DFT results

According to r2SCAN meta-GGA, Pt2MgBaO6 (Cmcm) has a cell volume per atom of 15.0 Å³ per atom.

At the r²SCAN+rVV10 level, NaB7N7(H2PO2) (P-1) shows a mass per unit volume of 2.16 g/cm3 and a cohesion energy of 6.03 eV atom⁻¹.

According to r2SCAN meta-GGA, the (20-1) surface of BaYAlTiO6 (Pc) (remark: perhaps lowered by a distortion) has an E_surf of 1.28 J m-2.

At the r²SCAN+rVV10 level, Ba6O (R-3) shows a cell volume per atom of 49.5 Å³ per atom.

According to HSE06 hybrid DFT, SnF3 (C2/c) has a theoretical E_g (direct) of 4.99 eV and a theoretical band gap with SOC of 4.98 eV.

At the r²SCAN+U level, MoNb3O8 (Cm) shows a theoretical electronic band gap of 0.38 eV.

According to PBE0, TaZrLaO6 (P312) (remark: without LO-TO splitting) has a top zone-centre optical mode of 752 cm^-1.

At the r2SCAN meta-GGA level, an Al3IrHf2(11-20) slab (P63/mmc) shows a work function φ of 4.06 eV.

At the r2SCAN meta-GGA level, Al3Ga3Os6Ru3GeSi8 (P-1) shows a bulk modulus B of 209 GPa.

At the r²SCAN+U level, Cs2AgNiO4 (Amm2) shows a shear modulus μ of 12 GPa and a Young's modulus (Y) of 32 GPa.

At the r²SCAN+rVV10 level, BaRb2GeTe4 (P1) shows a shear modulus μ of 9 GPa and a Young's modulus (Y) of 23 GPa.

According to r²SCAN+U, HgV2O6 (C2/m) has a shear modulus μ of 21 GPa and a Young's modulus (Y) of 52 GPa.

At the rev-vdW-DF2 level, ZnTl2O2 (P3m1) shows a mass per unit volume of 9.42 g/cm3 and a ΔE vs. competing phases of 125 meV per atom.

According to r²SCAN+rVV10, CuInTe2 (I-42d) has a cell volume per atom of 29.8 Å³ per atom. When CuInTe2 (I-42d) is measured, the volume is 29.33 Å³/atom (diffraction).

At the r²SCAN+U level, Ni9Na2K16O18 (I4/mmm) shows a cell volume per atom of 19.0 Å³ per atom.

At the r²SCAN+DMFT at 600 K with a fixed double counting, paramagnetic, with an assumed rate for phonons level, antiperovskite Mn4N (Pm-3m) shows a dc resistivity ρ at T = 600 K (DMFT) of 217 micro-ohm cm and a Seebeck coefficient S of the paramagnetic phase at T = 600 K from DMFT of -2 μV K⁻¹.